Calculated properties

| crystal | symmetry | case | functional | result | measured |
|---|---|---|---|---|---|
| WMoCu5Ir intermetallic | No. 38 | - | PET-OMat-S (machine-learned potential) | softest optical mode frequency at q = 0 (negative if unstable) 43.88 cm⁻¹ | - |
| gallium telluride Ga7Te10 | No. 155 | under biaxial strain of -2% in the (0001) plane | PBE | atomic volume 32.3 Å³ per atom | unstrained Ga7Te10 (R32): volume 31.10 Å³/atom (diffraction) |
| ordered MoSe0.5Te1.5 | - | freestanding sheet | PBE+D3(BJ) | length of lattice vector a 3.388 angstrom; lattice constant b 6.215 angstrom; mean nearest-neighbour distance 2.654 angstrom; geometric thickness (center to center of the outermost atoms) 10.43 angstrom; shortest Te–X distance (X in the first shell) 2.691 angstrom; longest center-to-vertex distance in the Te coordination polyhedron 2.820 angstrom | - |
| ordered Ge0.5Si0.5O2 | No. 65 | at 1.5 gigapascals | PBEsol | static dielectric constant ε0 12.0 | - |